Computed values

formula	space group	functional	remark	volume per atom [Å^3/atom]	experiment
calcium vanadium oxide (Ca3V2O7)	No. 139	DFT (PBEsol)	-	11.2	-
Pt3Ag intermetallic	No. 166	MACE-MPA-0 (machine-learned potential)	-	15.9	Pt3Ag (Pm-3m): volume = 14.83 Å³/atom (diffraction)
lead iron hafnium oxide (PbFe2HfO6)	No. 31	MACE-MPA-0 (machine-learned potential)	not the ground state	12.1	-
α-tellurium dioxide	No. 92	r2SCAN meta-GGA	-	15.1	volume = 14.70 Å³/atom (diffraction)
Pd7SnPb7 intermetallic	No. 6	PET-MAD-S 1.6 (machine-learned potential)	-	22.0	-
Pb3ZnSTe3	Amm2	PET-OMAD-S (machine-learned potential)	-	31.0	-
Nb2Cu intermetallic	No. 140	r2SCAN meta-GGA	-	16.0	-
Cs2PbCl2I2	No. 139	HSE06 hybrid DFT	-	45.3	-
neodymium ditelluride (NdTe2)	No. 129	r2SCAN meta-GGA	-	31.3	volume = 29.30 Å³/atom (diffraction)
MoPt5 intermetallic	No. 65	DFT (PBEsol)	-	15.0	-
La4PtPd3	Pmm2	r²SCAN+rVV10	-	25.1	-
tetragonal germanium disulfide	No. 122	MACE-MPA-0 (machine-learned potential)	-	25.3	volume = 22.88 Å³/atom (diffraction)
MgCoZn12 intermetallic	No. 12	DFT (PBEsol)	-	14.1	-
strontium calcium selenide (Sr2CaSe3)	No. 63	HSE06 hybrid DFT	-	29.5	-
FeCo2SiGe	No. 51	DFT (PBEsol)	-	11.8	-
scandium manganese sulfide (ScMn3S4)	No. 221	PET-OMat-S (machine-learned potential)	not the ground state	17.1	-
Mn2CoNi12 intermetallic	No. 12	DFT (PBEsol)	-	10.5	-
Ti2NbCu12	I4/m	PET-OMat-S (machine-learned potential)	-	12.8	-
Ca4GeTe4Se	No. 79	HSE06 hybrid DFT	-	30.8	-
lanthanum iron silicide (LaFeSi2)	No. 63	r2SCAN meta-GGA	-	18.0	-
Sc2STe2	Cm	rev-vdW-DF2	-	26.2	-
copper zirconium arsenide (Cu2ZrAs2)	No. 164	r2SCAN meta-GGA	-	17.1	-
niobium iridium gallium antimonide (Nb2Ir2GaSb)	No. 122	PBE0	-	18.7	-
niobium vanadium tungsten oxide (NbVW2O10)	No. 5	PET-OMat-S (machine-learned potential)	-	12.7	-